Calculated properties

CSi3O8 (P3m1, No. 156); DFT-LDA (remark: doubtful); m_h* (harmonic average over directions): 1.353 m₀
TiVO4 (Pnc2, No. 30), -1.2% equibiaxial strain in (100); DFT (PBEsol); V/N: 9.7 Å3/atom
t-HfO2, +3% equibiaxial strain in (001), other strain components zero; DFT-LDA; orientationally averaged electronic relative permittivity ε_r,∞: 5.059; vs experiment: unstrained HfO2 (phase not stated): electronic permittivity 4 (from refractive index squared)
ScGa2AlO6 (R3, No. 146); HSE03; computed band-gap energy: 5.55 eV
Sn2Ge2SeTe3 (Cm), +1.6% uniaxial strain along [001], other dimensions held; DFT (PBE) (remark: doubtful); m_h* (harmonic average over directions): 0.350 m₀
Ge5SiN8 (Pm), +1% biaxial strain in the (100) plane; DFT (PBEsol); electron effective mass m*: 0.28 m₀
TiN; DFT (PBE); V/N: 9.6 Å3/atom; vs experiment: volume 9.49 Å³/atom (diffraction)
rock-salt LaS (Fm-3m); AM05; bulk modulus: 88 GPa; vs experiment: bulk modulus 89 GPa
TiSn2Se6, ultrathin sheet, -3% uniaxial strain along the shortest lattice vector; LAK; WF: 5.66 eV
InAlPSb (P3m1); DFT (PBEsol); elastic tensor component C44: 22.67 GPa; isotropic Poisson ratio (VRH): 0.289; empirically estimated Vickers hardness: 4.359 GPa; polycrystalline longitudinal elastic wave velocity v_l: 4.654 km/s; v_t (polycrystal): 2.535 km/s; elastic Debye temperature θ_D: 279.9 K
CsSn2AsBr2 (P-6m2, No. 187); DFT (PBEsol); frequency of the lowest Γ-point optical mode (negative values denote imaginary frequencies): 39.57 1/cm
h-BN (P63/mmc), -1.5% biaxial strain in the (0001) plane; RPBE; computed E_g (direct): 3.750 eV; vs experiment: BN (hexagonal (h-BN), P63/mmc): smallest direct gap 6.4 eV (film, 300 K, photocurrent spectroscopy)
MnHgS2 (P3m1, No. 156), at the lattice parameters of CdHgS2; DFT (PBE); magnetic moment: 1.25 μ_B/atom
HfSSe (P3m1); GW (G₀W₀@LDA); computed band-gap energy: 1.12 eV
NbSeTe (P3m1, No. 156); PBE+D3(BJ); mass per unit volume: 7.148 g/cc; mean nearest-neighbour (NN) spacing: 2.673 Å; cell length a: 3.502 Å; cell parameter along the c axis: 26.20 Å; average nearest-neighbor distance at the 6-coordinate Nb site: 2.690 Å
In4AlP3As2 (R3m, No. 160); PET-OMat-S (machine-learned potential); heat of formation: -0.27 eV atom⁻¹
ScCu2PS2 (I4/mmm, No. 139), uniaxial strain ε = -2% along [100]; PET-OMAD-S (machine-learned potential); strain-induced change in total energy: 2.150 meV atom⁻¹; uniaxial normal stress (compression negative): -1.922 GPa
KCu2NbSe4 (Ama2, No. 40), -2.4% equibiaxial strain in (001), other strain components zero; r2SCAN meta-GGA (remark: doubtful); electron effective mass m*: 1.44 m₀
NbZrCN (P4/mmm, No. 123), uniaxial strain ε = -1% along [100]; DFT-LDA; electronic density of states at the Fermi level N(E_F): 0.346 states/eV per atom; mean carrier speed at the Fermi energy: 7.965 10⁵ m/s; strain-induced change in total energy: 1.598 meV atom⁻¹; uniaxial normal stress (compression negative): -4.497 GPa
Pb2TiRuO6 (P4/mmm, No. 123); r2SCAN meta-GGA; N(E) within ~0.2 eV of E_F: 0.136 states/eV per atom
Cd2HfZrO6 (P4/mmm, No. 123); DFT (PBE) (remark: doubtful: it includes the strain energy of another functional's geometry); heat of formation: -2.33 eV atom⁻¹
Cs2CuInBr6 (P4/mmm, No. 123); optB88-vdW; heat of formation: -1.62 eV atom⁻¹
In3GaSe3S (P3m1, No. 156), under 2 GPa pressure; PBE+D3(BJ); m_h* (harmonic average over directions): 0.148 m₀
MoSSe, sheet; DFT (PBEsol) (remark: doubtful); IP: 6.05 eV